{"formula": "InB4P3As2", "sg": "#160", "case": "P = 6 GPa", "xc": "MACE-MPA-0 (machine-learned potential)", "lowest optical phonon at the zone centre (negative if imaginary) [cm⁻¹]": 41.59}
{"formula": "Zn2Hg2CdSe5", "sg": "#119", "case": "biaxially strained by +2% in the (001) plane", "xc": "Stillinger-Weber (force field)", "energy relative to the unstrained cell [meV/atom]": 5.385, "mean in-plane stress, positive in tension [GPa]": 1.648}
{"formula": "Ru5Ge", "sg": "#10", "case": "-1% uniaxial deformation along [010]", "xc": "DFT (PBEsol)", "remark": "doubtful: it relaxed to a cell whose proportions differ from the given one's by over 8%; without LO-TO splitting", "highest zone-center phonon frequency [cm⁻¹]": 247}
{"formula": "Cd3Ca2Se4Te", "sg": "#8", "case": "+0.75% uniaxial deformation along [100]", "xc": "r2SCAN meta-GGA", "remark": "without LO-TO splitting", "highest zone-center phonon frequency [cm⁻¹]": 202}
{"formula": "GaMn2W", "sg": "#225", "xc": "r2SCAN meta-GGA", "formation energy [eV per atom]": -0.01}
{"formula": "B1 YN", "case": "biaxially strained by +1.5% in the (001) plane, cell otherwise fixed", "xc": "HSE06 hybrid DFT", "calculated smallest direct gap [eV]": 1.588, "energy relative to the unstrained cell [meV/atom]": 8.235, "mean in-plane stress, positive in tension [GPa]": 5.793, "experiment": "unstrained YN (Fm-3m): smallest direct gap 1.45 eV (powder, optical absorption edge)"}
{"formula": "CrRh", "sg": "P4/mmm", "xc": "HSE06 hybrid DFT", "volume [Å³ per atom]": 12.4}
{"formula": "TiSrN2", "sg": "#166", "xc": "PET-MAD-S 1.6 (machine-learned potential)", "formation energy [eV per atom]": -1.39}
{"formula": "Zn2LaBaSi2", "sg": "#164", "case": "biaxially strained by +2% in the (0001) plane", "xc": "HSE06 hybrid DFT", "density of states within about 0.2 eV of the Fermi level [states/eV per atom]": 0.490, "energy relative to the unstrained cell [meV/atom]": 9.054, "mean in-plane stress, positive in tension [GPa]": 2.708}
{"formula": "NiMn3Y2Ge4", "sg": "#21", "xc": "PET-OMat-S (machine-learned potential)", "shear modulus (Hill average) [GPa]": 52.72, "Young's modulus (Hill average) [GPa]": 134.3, "highest zone-centre vibration of the computed cell [cm⁻¹]": 286.3, "energy of mixing from YMn2Ge2 and YNi2Ge2 in the I4/mmm structure [meV/atom]": 22.90, "Poisson's ratio (Hill average)": 0.273, "longitudinal speed of sound in a polycrystal [km/s]": 4.966}
{"formula": "HgMgTe2", "sg": "#31", "xc": "PET-MAD-S 1.6 (machine-learned potential)", "shear modulus (Hill average) [GPa]": 11.67, "Young's modulus (Hill average) [GPa]": 31.69, "Poisson's ratio (Hill average)": 0.358, "longitudinal speed of sound in a polycrystal [km/s]": 3.026, "transverse speed of sound in a polycrystal [km/s]": 1.423, "elastic Debye temperature [K]": 146.3}
{"formula": "AlIn3As4", "sg": "#25", "xc": "PET-OMat-S (machine-learned potential)", "volume [Å³ per atom]": 27.9}